DFT results

When the (001) surface of NbWTi2O8 (Immm) (6.8 Å film) is calculated with r2SCAN, the mean distance to the nearest neighbour is 1.911 Å, the distance between the film's outermost nuclei is 6.346 Å and the shortest distance between two atoms is 1.863 Å.

When a freestanding sheet of tetradymite-type Sb2SeTe2 (1-layer slab) is calculated with HSEsol, the calculated band gap is 0.96 eV. In the lab, bulk Sb2SeTe2 (R-3m) shows a band gap of 0.34 eV (296 K, optical transmission).

When a freestanding sheet of monoclinic InSe (1-layer slab) is calculated with HSE06@PBE, the ionization energy is 5.78 eV.

We ran PBEsol on the neutral Vac_W defect (site 1 of 3) in W3MoGeSi7 (Cm) (36-atom supercell, elemental reference states) and found that its defect formation energy is 2.96 eV.

We ran HSE06@PBE on the (10-10) face of magnesium zinc oxide MgZnO2 (R-3m) (5.2 Å thick) and found that its electron affinity is 3.14 eV.

We ran r2SCAN+D3(BJ) on the La_Ti defect in 1T-TiSe2 (P-3m1) (site fraction 1/9) and found that its lattice constant a is 3.644 Å, its lattice constant c is 5.962 Å, its mean distance from the doped site to its 6 nearest neighbours is 2.895 Å and its change in volume per atom is 4.843 %.

When As2Si3O9 (P6_3/m) is calculated with PBE+D3(BJ), the lattice constant a is 6.832 Å and the lattice constant c is 9.346 Å.

We ran PET-MAD-S 1.6 (machine-learned potential) on the (100) face of gallium aluminum nitride GaAlN2 (Pmn2_1) (9.4 Å thick) and found that its surface energy is 2.20 J/m2.

When the (100) surface of Ag3PS4 (Pmn21) (11.3 Å film) is calculated with PBEsol, the mean distance to the nearest neighbour is 2.204 Å, the distance between the film's outermost nuclei is 11.03 Å and the shortest distance between two atoms is 2.023 Å.

We ran LDA on the magnesium zinc fluoride MgZnF4 (I4_1md) and found that its volume is 11.0 Å³/atom.

When the (001) surface of rock-salt ZrN (Fm-3m) (11.4 Å film) is calculated with PBE, the density of states within about 0.2 eV of the Fermi level is 0.342 states/eV per atom.

When the S_N defect in Ti4C3N (R-3m) (site fraction 1/4) is calculated with PBE, the lattice constant a is 3.087 Å, the lattice constant c is 30.15 Å, the mean distance from the doped site to its 6 nearest neighbours is 2.336 Å and the change in volume per atom is 3.438 %.

We ran PBE on NiZnAs2Te2 (Pmn2_1) and found that its volume is 26.4 Å³/atom.

We ran SevenNet-l3i5 (machine-learned potential) on Ti2TaNbO8 (Pm) (remark: doubtful: the cell and its end members may not have kept one structure) and found that its energy of mixing from TiNbO4 and TiTaO4 in the Pmn21 structure is -6.636 meV/atom.

When the (100) face of titanium platinum germanide TiPtGe2 (Pmn2_1) (5.5 Å thick) is calculated with r2SCAN (remark: doubtful: it includes the strain energy of another functional's geometry), the surface energy is 1.51 J/m2.

When the (010) face of barium selenide BaSe2 (C2/c) (12.0 Å thick) is calculated with HSE06@PBE, the electron affinity is 3.04 eV.

When the neutral H_i defect in orthorhombic CrB (24-atom supercell, Cr-rich conditions) is calculated with r2SCAN, the defect formation energy is 1.20 eV.

When the (110) face of Al-Cu compound AlCu (P4/mmm) (6.0 Å thick) is calculated with r2SCAN, the calculated band gap is 0.00 eV. Experimentally, bulk AlCu (body-centered orthorhombic) has a band gap of 0 eV (metallic, no gap).

We ran PBE on the N_C defect (site 4 of 6) in TiSiC2 (P3m1) (site fraction 1/18) and found that its net spin moment of the cell is 0.998 μB and its largest spin moment on one atom is 0.113 μB.

We ran r2SCAN on the (11-20) face of SiC3 (R3m) (7.1 Å thick) (remark: doubtful: it includes the strain energy of another functional's geometry) and found that its surface energy is 2.39 J/m2.

We ran LDA on a film with its surfaces parallel to the (11-20) planes of chromium boride CrB2 (roughly 7 Å in thickness, outermost Cr sites occupied by V) (remark: doubtful) and found that its work function is 5.54 eV.

We ran PBEsol on the (101) surface of HfO2 (P42/nmc) (11.7 Å film) and found that its electron affinity is 2.66 eV. Experiment gives HfO2 (phase not stated) an electron affinity of 2.7 eV.

We ran PBEsol on the (110) surface of SnGe (F-43m) (10.8 Å film, hydrogen-capped) and found that its electron affinity is 3.92 eV.

We ran HSE06@PBE on the (010) face of cotunnite (PbCl2) (Pnma) (9.0 Å thick) and found that its calculated smallest direct gap is 4.544 eV. As measured, bulk PbCl2 (orthorhombic, Pnma) has a band gap of 4.86 eV (5 K, from n=1 and n=2 excitons, assumed hydrogenic, exciton series).